DFT results

compound; symmetry; case; method; remark; result; experiment
ZnSiN2; R3m, #160; (11-20)-oriented surface, d_slab = 9.2 Å; PBE; -; "average nearest-neighbor distance 1.771 Å; slab thickness d between the centres of the outermost atoms 8.518 Å; closest atom–atom distance 1.644 Å"; -
rock-salt BaO; -; (001)-oriented surface, d_slab = 8.2 Å; SCAN; doubtful: it includes the strain energy of another functional's geometry; E_surf 0.45 J/m^2; -
AgCrP2Se6; C2, #5; -; rev-vdW-DF2; -; net spin moment 0.30 Bohr magnetons per atom; -
SnSi3Ge4; Pmm2, #25; indium incorporated on the silicon sublattice (In_{Si}) (site 2 of 2), dopant: In, 16.7%; PW91; -; calculated energy gap between occupied and unoccupied states 0.000 eV; -
zinc-blende BP; F-43m, #216; (110)-oriented surface, d_slab = 9.6 Å; PBEsol; -; IP 5.57 eV; -
Al; -; film, in (110) orientation,, approximately 10 Å thick; PBEsol; -; calculated bandgap energy 0.00 eV; -
thortveitite-type In2Ge2O7; C2/m; (110) surface, 15.9 Å film; BLYP; -; IP 7.26 eV; -
InAlO3; R3c, #161; -; SevenNet-0 (machine-learned potential); -; "Voigt–Reuss–Hill shear modulus 81.35 GPa; VRH Young's modulus 208.9 GPa; elastic stiffness c11 325.4 GPa; elastic stiffness c12 140.4 GPa; elastic stiffness c13 86.78 GPa; elastic stiffness c33 218.5 GPa"; -
wurtzite InAs; -; (10-10)-oriented surface, d_slab = 15.1 Å; MACE-MPA-0 (machine-learned potential); -; E_surf 0.44 J/m^2; InAs (F-43m): surface energy = 0.43 J/m² (single crystal, (110) face, indentation)
Zr5HfCN5; P3m1, #156; sulfur incorporated on the nitrogen sublattice (S_{N}) (site 1 of 5), substituted fraction x = 1/15; PBEsol; -; "lattice constant a 3.253 Å; cell length c 15.95 Å; average distance from the dopant site to its 6 nearest neighbors 2.491 Å; change in cell volume per atom 2.548 %"; -
GeO2; -; (001) film, about 11 Å thick; PBE; -; IP 8.10 eV; -
Si2CGe; P3m1, #156; (11-20)-oriented surface, d_slab = 5.2 Å; PBE+D3(BJ); doubtful: it includes the strain energy of another functional's geometry; E_surf 0.87 J/m^2; -
Mg5In2; C2/m, #12; gallium incorporated on the indium sublattice (Ga_{In}) (site 2 of 2), dopant: Ga, 12.5%; PBE; -; D(E) averaged from about 0.4 eV below to about 0.4 eV above EF 0.368 states/eV per atom; -
GaB5As6; Cm, #8; -; PBE0@PBE; -; "calculated largest energy gap near the Fermi level 1.812 eV; calculated energy gap between occupied and unoccupied states 1.812 eV"; -
LaYCl6; P-6, #174; -; PBEsol; -; incompressibility 40 GPa; -
alpha-BiFeO3; -; lead incorporated on the bismuth sublattice (Pb_{Bi}), substituted fraction x = 1/6; PBE; -; "net μ_spin per cell 1 Bohr magnetons; max. atomic spin moment ms 3.479 Bohr magnetons"; -
InGaP2; Pmn21; Zn substituting for Ga, 1 in 8; r²SCAN; -; "calculated largest energy gap near the Fermi level 1.497 eV; calculated energy gap between occupied and unoccupied states 0.000 eV"; undoped InGaP2 (alloy, F-43m): band gap = 1.9 eV (295 K)
ScAuGe; F-43m; -; r²SCAN; -; calculated smallest valence-to-conduction band gap at the same k-point 0.792 eV; -
PdPtSi2; Pmn21, #31; (100)-oriented surface, d_slab = 7.2 Å; revPBE; -; work function φ 4.69 eV; -
Pb5S4Te; C2/m, #12; (010)-oriented surface, d_slab = 6.5 Å; r²SCAN; doubtful: it includes the strain energy of another functional's geometry; E_surf 0.54 J/m^2; -
Sc2Hf2Cu3Ag; I4mm, #107; -; rev-vdW-DF2; -; formation energy per atom -0.19 eV atom⁻¹; -
SnSi2Ge3; Pmn21, #31; (100)-oriented surface, H-terminated 4.1 Å slab; SevenNet-l3i5 (machine-learned potential); -; excess energy per unit surface area vs. the bulk and free H2 molecules 0.370 J/m^2; -
CoAsP; P21; (100) surface, 5.2 Å film; PBE; -; work function φ 4.69 eV; -
Ba3SrMo4O16; P1, #1; nitrogen incorporated on the oxygen sublattice (N_{O}) (site 16 of 16), substituted fraction x = 1/32; r²SCAN; -; "lattice constant a 5.564 Å; length of lattice vector b 7.423 Å; cell length c 10.84 Å; mean nearest-neighbor distance dNN of the dopant site 1.839 Å; change in cell volume per atom 0.353 %"; -
Cs2SnBrI5; I4mm, #107; neutral vacancy on the tin sublattice (V_{Sn}), 36-atom host supercell, chemical potentials taken from the elemental phases; LDA; doubtful: it includes the strain energy of another functional's geometry; energy of formation 3.23 eV; -
Mn4CoNiCu2Sb4; I-42m, #121; -; MACE-MPA-0 (machine-learned potential); -; "Voigt–Reuss–Hill shear modulus 42.03 GPa; VRH Young's modulus 107.8 GPa; highest zone-center phonon frequency of the computed cell 220.2 cm^-1; alloy formation enthalpy from the P-4m2 parent compounds Mn2CoCuSb2 and Mn2NiCuSb2 -2.180 meV per atom"; -
As2Se3; C2/m, #12; atomically thin sheet, number of layers: 2; PBE+D3(BJ); -; calculated smallest valence-to-conduction band gap at the same k-point 0.781 eV; bulk As2Se3 (phase not stated): smallest direct gap = 2.0 eV (single crystal, 300 K, optical absorption)
Ga2NAs; R3m, #160; (11-20)-oriented surface, d_slab = 3.6 Å; PBEsol+D3; -; calculated bandgap energy 2.11 eV; -
VTaC2; R-3m, #166; (10-10)-oriented surface, d_slab = 3.6 Å; PBE; -; E_surf 2.69 J/m^2; -
L12 Ni3Pt; -; -; PBE; -; net spin moment 0.59 Bohr magnetons per atom; "saturation moment per atom = 0.38 μB (Cu3Au type (L1_2), ordered, annealed, ordered; extrapolated to 0 K)"
BeCd4Se2Te3; Cm, #8; -; PBEsol; -; formation energy per atom -0.44 eV atom⁻¹; -
cubic perovskite CsCdF3; Pm-3m; In substituting for Cd, 1 in 8; PBE; -; "lattice constant a 4.564 Å; average distance from the dopant site to its 6 nearest neighbors 2.195 Å; change in cell volume per atom 1.097 %"; -